With SevenNet-l3i5 (machine-learned potential), we obtain for W3CrO12 [P4/mmm, No. 123] a V/N of 14.1 Å3/atom.

Calculations on Al2SnO5 [Cmcm] with rigid-ion Morse (force field) yield a shear modulus (VRH average) of 84.73 GPa, a Young's modulus E in the Hill approximation of 221.3 GPa, a Poisson's ratio (Voigt–Reuss–Hill average) of 0.306, a longitudinal wave velocity of the polycrystalline aggregate of 7.895 km s⁻¹, a polycrystalline shear wave velocity of 4.176 km s⁻¹ and a Debye temperature from elastic wave velocities of 628.8 K.

With PBEsol, we obtain for KTiSe2 [R3m, No. 160] (-3% biaxial strain parallel to (0001)) a perpendicular strain ε_⊥ along the (0001) normal of 1.967 %.

Calculations on LiTiWO5 [Amm2, No. 38] (uniaxial strain ∥ [001]: +1.5%, transverse dimensions constant) with PBEsol yield an E_strained − E_unstrained of 1.178 meV/atom and a uniaxial tensile stress (negative in compression) of 2.683 GPa.

With PET-MAD-S 1.6 (machine-learned potential), we obtain for Cu3Se2 [Cmm2] (-1.2% biaxial strain in the (001) plane) a V/N of 17.2 Å3/atom. In experiments on unstrained Cu3Se2 (P-421m), the volume is 17.54 Å³/atom (diffraction).

Calculations on wurtzite CdSe [P63mc, No. 186] (uniaxially strained by +3% along [0001]) with PBEsol yield a mean lateral strain ε_lat of -0.923 %.

With PBE, we obtain for an ultrathin sheet of Al3In2GaSe6Te3 (remark: doubtful) an ionization potential (IP) of 5.27 eV.

With PBEsol, we obtain for cubic perovskite RbCaBr3 (remark: doubtful) a hole effective mass m_h* harmonically averaged over directions of 1.313 m0.

Calculations on SnGeSi2O8 [Pm, No. 6] (+2% biaxial (010) strain at constant perpendicular cell length) with GW (G₀W₀@PBE) yield a calculated E_g (direct) of 3.526 eV.

Calculations on Ga2SbBi [P4mm, No. 99] with LAK (remark: doubtful) yield a DOS near E_F (about ±0.2 eV) of 0.224 states/eV per atom and a mean magnitude of the group velocity on the Fermi surface of 6.456 10⁵ m/s.

Calculations on Li2NbAsO6 [R3, No. 146] with LDA yield a calculated E_g (direct) of 3.139 eV.

With r²SCAN, we obtain for Ag2Al3 [P-3m1, No. 164] (uniaxial strain ∥ [0001]: -4.5%, transverse dimensions constant) a DOS near E_F (about ±0.2 eV) of 0.248 states/eV per atom, an E_strained − E_unstrained of 24.34 meV/atom and a uniaxial tensile stress (negative in compression) of -10.91 GPa.